DFT results

When Zn8Ti6V6N9 [P-3] is calculated with r2SCAN, the theoretical density is 6.37 g/cm^3, the E_hull (compound itself excluded from the hull) is 35 meV/atom, the cohesive energy Ec is 4.94 eV/atom and the N(EF) is 0.25 per eV per atom.

We ran r²SCAN+rVV10 on zinc-blende AlSb and found that its volume per atom is 29 Å3/atom. Measurements on it find a volume of 28.86 Å³/atom (diffraction).

We ran r2SCAN on rhombohedral Ba3O9W2 [R-3c] and found that its modulus of elasticity in shear is 26 GPa and its Young's modulus (Y) is 70 GPa.

When orthorhombic MgN3Ti2 [Immm] is calculated with r2SCAN, the volume per atom is 10 Å3/atom.

When rhombohedral Ba5H18Mg3Na2 [R-3] is calculated with r2SCAN, the ΔHf is -0.5 eV/atom.

When the (0001) surface of KYTe2 [R-3m] is calculated with r2SCAN, the surface energy per unit area is 0.4 J/m2.

When monoclinic Al2Se5Zn2 [P21] is calculated with HSEsol, the calculated band gap is 3.0 eV.

When monoclinic HgTe3Zn2 [Cc] is calculated with an optimally tuned hybrid with spin-orbit coupling, the calculated band gap is 1.4 eV.

When tetragonal Co2GaSbTa2 [I-42d] is calculated with r²SCAN+rVV10, the mean linear thermal expansion coefficient at room temperature within the full quasi-harmonic approximation (r2SCAN) is 6.5 ×10⁻⁶ K⁻¹ and the r²SCAN fraction of the positive part of CTE(300 K) compensated by modes with γi < 0 is 0.00 %.

We ran r²SCAN+rVV10 on tetragonal In2P4SiZn [I-42m] and found that its ΔHf is -0.3 eV/atom.

When the P vacancy in monoclinic BaP2Si [C2/c] is calculated with the study of a defect in HSE06 (with r²SCAN's lattice and size correction), the HSE06-calculated depth of the deepest anion vacancy defect level, measured from the nearer of the VBM and CBM is 0.53 eV.

We ran r2SCAN on hexagonal BaIrZn [P63/mmc] and found that its theoretical density is 8.74 g/cm^3, its E_hull (compound itself excluded from the hull) is 109 meV/atom, its cohesive energy Ec is 3.80 eV/atom and its N(EF) is 0.47 per eV per atom.

When hexagonal Hf2N4RbTa [P-6m2] is calculated with r²SCAN+rVV10, the magnetic moment is 0.0 Bohr magnetons per atom.

When cubic FeScTe [F-43m] is calculated with r2SCAN, the magnetic moment is 0.3 Bohr magnetons per atom.

When rhombohedral HMo6Te8 [R-3] is calculated with r2SCAN, the volume per atom is 25 Å3/atom.

We ran evGW0 from r²SCAN on monoclinic Ba2Hf4LaO12Tl [Pm] and found that its lowest direct quasiparticle bandgap at the evGW₀ level is 5.58 eV.

When Ti3N4 [P-3m1] is calculated with r2SCAN, the theoretical density is 4.97 g/cm^3, the cohesive energy Ec is 6.24 eV/atom and the N(EF) is 0.322 per eV per atom.

When the (01-13) facet of trigonal Ca2SnTe3 [P-3m1] is calculated with r²SCAN+rVV10, the surface energy per unit area is 0.5 J/m2.

When trigonal Be2Bi2Si2Zr3 [P-3m1] is calculated with r2SCAN, the ΔHf is -0.6 eV/atom.

When orthorhombic AlAs3In2 [Cmc21] is calculated with r²SCAN+rVV10, the modulus of elasticity in shear is 32 GPa and the Young's modulus (Y) is 83 GPa.

When the (110) surface of Mg2VB5 [Cmcm] is calculated with r2SCAN, the vacuum work function is 4.5 eV.

When monoclinic NdS6Tm3 [P21/m] is calculated with r2SCAN (remark: 4f moments left out), the magnetic moment is 0.0 Bohr magnetons per atom.

We ran r2SCAN on Co4Ga [P-1] and found that its modulus of elasticity in shear is 66 GPa and its Young's modulus (Y) is 178 GPa.

We ran r2SCAN on monoclinic GeSc2Se12Zr4 [C2/m] and found that its ΔHf is -1.5 eV/atom.